Computed values

We ran HSE on tetragonal dysprosium niobate (remark: 4f levels left out) and found that its calculated lowest direct bandgap is 5.74 eV and its bandgap calculated with spin–orbit coupling (SOC) is 5.58 eV. Experiment gives DyNbO4 (monoclinic fergusonite, C2/c) a band gap of 4.9 eV (powder, 300 K, diffuse reflectance). We ran r2SCAN+rVV10 on the (021) orthorhombic HgGeS surface [Pmmn] and found that its specific surface energy is 0.32 J/m^2. We ran HSE on AgMg2GaTe4 [I-42m] and found that its V/N is 32.3 Å3/atom. We ran HSE on Gd7CoSc8O16 [R-3m] (remark: the magnetic order is undecided) and found that its magnetic moment per atom is 0.32 Bohr magnetons per atom.